When OTi2Zr (Cmmm) is calculated with r²SCAN, the magnetization M is 0.00 Bohr magnetons per atom. When β-Li3N is calculated with r²SCAN, the atomic volume is 8.4 Å^3/atom. Measurements on Li3N (P6/mmm) find a volume of 11.36 Å³/atom (diffraction).